dhcp Al, +1% isotropic strain within the (0001) plane / revPBE (remark: without LO-TO splitting) / highest zone-center phonon frequency 318 cm-1
CsAuTe (Pmma), -2.4% isotropic strain within the (001) plane / GGA-PBEsol / volume 37.6 Å³/atom; vs observed: unstrained CsAuTe (Pmma): volume = 39.55 Å³/atom (diffraction)
β-TiBr3 (P6_3/mcm) / GGA-PBE (remark: doubtful) / density of states within about 0.2 eV of the Fermi level 0.634 states/eV per atom / spin polarisation near the Fermi level 63.86 %
HfPbGeSiO8 (P-1) / PET-MAD-S 1.6 (machine-learned potential) / bulk modulus 221 GPa
GeSb2Se4 (R-3m), +1.5% biaxial strain in the (0001) plane, other dimensions held / r²SCAN (remark: doubtful) / density of states within about 0.2 eV of the Fermi level 0.332 states/eV per atom
La3AgGeS7 (P63), -1% biaxial strain in the (0001) plane / r²SCAN / mean electron effective mass 0.96 m_e
lithium niobate-type MgTiO3 / rigid-ion Morse (force field) / volume 10.3 Å³/atom; vs observed: MgTiO3 (R-3): volume = 10.25 Å³/atom (diffraction)
purple plague (AuAl2) (Fm-3m) / GGA-PBEsol / lowest optical phonon at the zone centre (negative if imaginary) 230.6 cm⁻¹
Sn5Ge5Si2 (Cm) / GFN1-xTB (tight binding) / volume 27.0 Å³/atom
NiCd (P-6m2) / MACE-MPA-0 (machine-learned potential) / formation energy 0.20 eV/atom
zinc-blende ZnSe (F-43m), -1% biaxial strain in the (111) plane / GGA-PBE (remark: doubtful) / static dielectric constant 10.6; vs observed: unstrained ZnSe (F-43m): static permittivity = 8.66
Cs2RbTaSe8 (I-42m) / r²SCAN / elastic constant C13 6.58 GPa / elastic constant C33 27.67 GPa / elastic constant C44 4.79 GPa